DFT (r2SCAN) run on monoclinic RhZn13 (C2/m) finished: mean atomic volume = 14 Å³/atom
DFT (PBE) run on orthorhombic CuTbZn (Pnma) finished: modulus of rigidity (G) = 17 GPa, modulus of elasticity in tension = 48 GPa
DFT (PBE) run on tetragonal Cu4S4Ti (I-42m) finished: density = 4.52 g/cm3, E_compound − E_competing phases = -56 meV atom⁻¹, cohesion energy = 4.13 eV/atom
DFT (r2SCAN) run on tetragonal O7Si2Sr3 (I4/mmm) finished: bulk modulus = 167 GPa
DFT (r2SCAN) run on tetragonal CuGeMn2 (P4/mmm) finished: total magnetic moment per atom = 0.0 μB/atom
hybrid DFT (HSE06) run on Ba2PbHfO6 (P4/mbm) finished: total magnetic moment per atom = 0.0 μB/atom
HSEsol run on vacancy-ordered double perovskite Br6Cs2Sn finished: mean atomic volume = 35 Å³/atom
hybrid DFT (HSE06) run on LaScO3 (R3c) finished: calculated lowest direct bandgap = 5.87 eV; vs experiment: LaScO3 (Pnma): band gap = 6.0 eV (onset of optical conductivity)